Simulation summary

Formula	Space group	Case	Functional	Result	lab value
K₃BI₆	C2/m, No. 12	-	HSE06	calculated least direct gap 3.05 eV	-
VSr₃O₆	Cmc2₁, No. 36	-	HSE06	calculated least direct gap 2.32 eV	-
Ga₅Ge₂	Cm, No. 8	-	r2SCAN	calculated least direct gap 0.24 eV	-
Ca2Y2O5	Pbam	-	r2SCAN	calculated least direct gap 4.03 eV	-
NbO(PO4)	P4/n	-	r2SCAN	calculated least direct gap 4.01 eV	-
Ga₃In₂Cu₃P₂S₆	P4̄m2, No. 115	-	HSE06	calculated least direct gap 1.49 eV	-
CdCuAgSiSe₄	I4̄, No. 82	-	HSE06	calculated least direct gap 1.38 eV	-
TaZr₂Co₂N₅	P1, No. 1	-	r²SCAN+rVV10	calculated least direct gap 0.68 eV	-
V₂Cs₂Te₂S	Cmmm, No. 65	-	HSE06	calculated least direct gap 2.23 eV	-
B3PS2	R3m	-	HSE06	calculated least direct gap 3.59 eV	-
CuLuO₃	P2₁2₁2₁, No. 19	-	r²SCAN+U	calculated least direct gap 0.41 eV	-
Ba3La2Sb4	P41	-	r2SCAN	calculated least direct gap 0.77 eV	-
NiYBaO₄	C2/m, No. 12	-	HSE06	calculated least direct gap 2.29 eV; density 6.23 g/cm³	-
NbPdS3	Pmc21	-	r²SCAN+rVV10	calculated least direct gap 0.39 eV	-
NiAl2(P2S6)S2	C2/m	-	HSE06	calculated least direct gap 2.31 eV	-
ZrNSe	P2₁/m, No. 11	-	HSE06	calculated least direct gap 1.25 eV; calculated band gap with spin-orbit coupling 1.12 eV	-
Al₅Ni₃Be₄O₁₆	P1, No. 1	-	HSE06	calculated least direct gap 2.18 eV; density 4.34 g/cm³; energy above competing phases 48 meV/atom	-
W₄S₉	R3m, No. 160	-	HSE06	calculated least direct gap 2.04 eV	-
Ga₂OC₂N₄	P3̄c1, No. 165	-	r²SCAN+rVV10	calculated least direct gap 2.48 eV	-
CaLi₄SeI₄	P3m1, No. 156	-	HSE06	calculated least direct gap 4.63 eV; calculated band gap with spin-orbit coupling 4.13 eV	-
Sc₂Sr₂Te₅	Immm, No. 71	-	r2SCAN	calculated least direct gap 0.44 eV	-
Y₄Be₄B₄O₂₀H₈	P1, No. 1	-	HSE06	calculated least direct gap 6.52 eV	-
ZrSr₃Se₅	C2/m, No. 12	-	r²SCAN+rVV10	calculated least direct gap 1.75 eV	-
VTa₂N₅	Cmc2₁, No. 36	-	r2SCAN	calculated least direct gap 1.34 eV	-
Cr(BF4)F2	P-42m	-	r²SCAN+U	calculated least direct gap 2.24 eV	-
Ca3FeO4	Pmmm	-	HSE06	calculated least direct gap 2.38 eV	-
Mg3In2Te6	C2	-	HSE06	calculated least direct gap 1.88 eV	-
silver bromide	P6₃/mmc, No. 194	-	HSE06	calculated least direct gap 1.96 eV; calculated band gap with spin-orbit coupling 1.88 eV	AgBr (Fm-3m): band gap = 2.5 eV (powder, UV-vis diffuse reflectance); AgBr (phase not stated): smallest direct gap = 4.44 eV (4.2 K, exciton peak plus binding energy, optical absorption)
Co₄Cu₃O₇	R3m, No. 160	-	r²SCAN+U	calculated least direct gap 1.56 eV	-
GaTa3O9	Amm2	no spin	r2SCAN	calculated least direct gap 2.72 eV	-
Co3AlO6	R3	-	HSE06	calculated least direct gap 3.94 eV	-
berlinite (aluminum phosphate)	P3₁21, No. 152	-	HSE06	calculated least direct gap 7.81 eV	-